DFT (r2SCAN) predicts that orthorhombic Al$_3$LiGeSb$_2$ (Imm2) (temperature: 300, carriers: holes, doping: 19) has an AMSET-calculated p-type mobility at 300 K along the axis with the second-highest mobility of 404 cm2/V·s, a ratio of POP to total scattering rate for holes in the pristine crystal at T = 300 K of 86 %, an inverse hole lifetime due to polar phonons in the impurity-free crystal at 300 K of 9.5 per ps, a μ$_p$ from AMSET at 300 K and 10¹⁹ holes/cm³ of 216 cm2/V·s, a p-type conductivity at p = 10¹⁹ cm⁻³ and 300 K (AMSET) of 346 S/cm and an AMSET best-axis power factor S²σ at optimal hole doping at 300 K of 24.6 μW/(cm K²).

DFT (r2SCAN) predicts that Ca2BeSiF2 (P63/mmc) has a magnetic moment of 0.0 Bohr magnetons per atom.

DFT (r2SCAN) gives Fe3Rh2TeSe12 (P21/m) (no spin) a formation enthalpy of -0.3 eV atom⁻¹.

DFT (r2SCAN) gives hexagonal Ti$_4$AlN$_3$ (P6$_3$/mmc) a volume of 11 Å3/atom. As measured, it has a volume of 11.33 Å³/atom (diffraction).

DFT (r2SCAN) predicts that a trigonal Pb$_2$Ag$_5$O$_6$(11-21) slab (P-31m) has a surface energy σ of 0.6 J m-2.

hybrid DFT (HSE06) gives tetragonal Cd$_4$Hg$_2$K$_2$Te$_7$ (P4$_2$nm) a theoretical band gap of 1.8 eV.

r2SCAN+rVV10 predicts that CdGe6Te7 (R3m) has a ρ of 6.13 g cm⁻³ and an energy of cohesion of 3.17 eV atom⁻¹.

DFT (r2SCAN) predicts that monoclinic Sn$_5$CrZn$_5$N$_{12}$ (Pc) has a magnetic moment of 0.0 Bohr magnetons per atom.

HSE06, with r2SCAN's spin-orbit correction predicts that rhombohedral CdHgBr$_4$ (R-3m) (wavelength: 355, thickness: 2000, diameter: 50, bias: 3, gap: HSE06, bands: semilocal) has a theoretical photodiode E$_g$ of 2.93 eV.

DFT (r2SCAN) gives trigonal Li$_5$B$_6$C$_6$ (P-31m) an elastic shear modulus of 95 GPa and a Young's modulus E of 233 GPa.

G0W0 from r2SCAN gives PbBi3 (R-3m) a G0W0 quasiparticle lifetime of electrons 2 eV above the Fermi level of 7.4 fs, an electron inelastic mean free path λ at 2 eV in the G0W0 approximation of 13.2 nm, an electron inelastic mean free path λ at 5 eV in the G0W0 approximation of 2.5 nm, a quasihole lifetime at 2 eV from one-shot GW of 6.0 fs and a hole IMFP at 2 eV (G0W0) of 6.0 nm.

r2SCAN+rVV10 predicts that tetragonal ZnRu$_4$Ta$_2$Si (P4/mmm) has a bulk modulus K of 276 GPa.